Computed values

Compound & Space group & System & experiment & Theory & Remark & Result \\
\hline
orthorhombic Pb$_{2}$SbVO$_{6}$ & Pmm2 & uniaxial [010] strain of -0.5% & - & DFT (PBEsol) & - & cell volume per atom 13.2 Å³ per atom \\
trigonal Ru$_{2}$RhNi & P3m1 & - & - & PET-OMat-S (machine-learned potential) & - & B$_{0}$ 250 GPa \\
monoclinic Ge$_{7}$Sn & Cm & - & - & r2SCAN meta-GGA & doubtful & density of electronic states g(E) within roughly 0.2 eV on either side of the Fermi level 0.011 states/eV per atom \\
orthorhombic Zr$_{2}$SeS & Imm2 & - & - & GFN1-xTB (tight binding) & - & density of electronic states g(E) within roughly 0.2 eV on either side of the Fermi level 1.723 states/eV per atom; average electron speed at the Fermi level 0.560 10⁵ m/s; Hill-averaged shear modulus G$_{H}$ 32.24 GPa; Hill-averaged Young's modulus 81.73 GPa; ν$_{H}$ 0.267; polycrystalline longitudinal sound velocity 4.179 km s⁻¹ \\
rhombohedral TiMoCN & R3m & - & - & DFT (PBE) & - & unit-cell edge length a 3.041 Å; lattice parameter c 15.11 Å; ρ 6.988 g/cm3; mean nearest-neighbor separation 2.128 Å \\
simple cubic arsenic & - & - & - & DFT-LDA & doubtful & density of electronic states g(E) within roughly 0.2 eV on either side of the Fermi level 0.396 states/eV per atom \\
monoclinic W$_{3}$Ag & P2/m & biaxially strained by +3% in the (010) plane & - & DFT (PBE) & - & density of electronic states g(E) within roughly 0.2 eV on either side of the Fermi level 0.704 states/eV per atom; elastic strain energy 32.26 meV per atom; mean in-plane stress (negative in compression) 9.985 GPa \\
RbCaI3 & Pnma & - & - & DFT (PBEsol) & - & cell volume per atom 40.3 Å³ per atom \\
rhombohedral LiMnO$_{2}$ (lithium manganese dioxide) & R3m & - & LiMnO2 (Pmmn): volume = 9.23 Å³/atom (diffraction) & MACE-MPA-0 (machine-learned potential) & not the ground state & cell volume per atom 10.0 Å³ per atom \\
cubic Mg$_{2}$AuAg & Fm$\bar{3}$m & biaxially strained by +1.5% in the (111) plane & - & PET-OMAD-S (machine-learned potential) & - & elastic strain energy 3.945 meV per atom; mean in-plane stress (negative in compression) 2.364 GPa \\
orthorhombic Au$_{3}$Pb & Pmmn & - & - & DFT (PBE) & doubtful: it relaxed to a cell whose proportions differ from the given one's by over 8% & cell volume per atom 21.6 Å³ per atom \\
Ge4ScBi3Te10 & Pm & -0.75% biaxial strain in the (001) plane & - & r2SCAN meta-GGA & - & cell volume per atom 32.3 Å³ per atom \\